DFT results

r2SCAN gives the (130) surface plane of orthorhombic Zr3PdC (zirconium palladium carbide) (Cmcm) a WF of 3.72 eV.

r²SCAN+rVV10 predicts that rhombohedral ordered Mg0.8Zn0.2S (R3m) has a B_0 of 64 GPa.

G0W0@r²SCAN (with r²SCAN's spin-orbit coupling added) gives tetragonal Ba4Hf3O10 (barium hafnium oxide) (I4/mmm) a calculated G0W0+SOC direct–fundamental gap difference of 0.07 eV.

r²SCAN+rVV10 predicts that orthorhombic BaIn2O4 (barium indium oxide) (Pnma) has a volume per atom of 14.1 Å³ per atom. Experiment gives BaIn2O4 (P21/c) a volume of 14.68 Å³/atom (diffraction).

r2SCAN gives Zr6Ti12O (R-3m) a modulus of rigidity (G) of 44 GPa and a Young's modulus of 116 GPa.

r²SCAN with the gap of HSE06, with independent particles gives cubic BaSrDySbO6 (F-43m) an extinction coefficient k of the film at 193 nm of 0.09 and a refractive index n of the film at 193 nm of 2.48.

r²SCAN, for the best-conducting or the mean polarisation predicts that tetragonal HfCo2Si2 (hafnium cobalt silicide) (I4/mmm) (remark: above a zero of ε1 at 1.97 eV that is too damped to count) has a lowest plasmon energy (best-conducting or mean polarization) of 19.80 eV.

Eliashberg theory (on r²SCAN's linear response, with PBEsol's spin-orbit correction) predicts that HgSb2 (P-3m1) has a γ (r2SCAN, with SOC correction if any) of 3.79 mJ/(mol K²), an anisotropic Eliashberg T_c (r2SCAN, with any spin-orbit correction) of 2.5 K, an electron-phonon coupling constant of 0.80, a T_c (isotropic Migdal–Eliashberg) of 2.5 K, a relative spread of the superconducting gap over the Fermi surface (r2SCAN, with any SOC correction) of 21 % and a clean-limit London penetration depth (r2SCAN, with any spin-orbit correction) of 55 nm.

r2SCAN gives cubic WFe22B6 (tungsten iron boride) (F-43m) a highest magnetic moment on any atom of 3.13 Bohr magnetons, a saturation magnetic polarisation J_s of 2.00 T, an unsigned degree of spin polarisation at E_F of 31 % and a lowest energy among non-FM spin configurations, referenced to FM of 49 meV per magnetic atom.

r²SCAN+rVV10 predicts that the (131) surface of Pb6S5 (C2/m) has an ionization potential (IP) of 3.67 eV.

r²SCAN+D4 predicts that tetragonal GeS2 (P42/nmc) has a formation energy of -0.37 eV per atom. Experiment gives GeS2 (phase not stated) a formation enthalpy of -125.4 kJ/mol (298 K).

r2SCAN gives Pt3In7 (Im-3m) a volume per atom of 21.5 Å³ per atom. Experiment gives Pt3In7 (Im-3m) a volume of 20.95 Å³/atom (293 K, diffraction).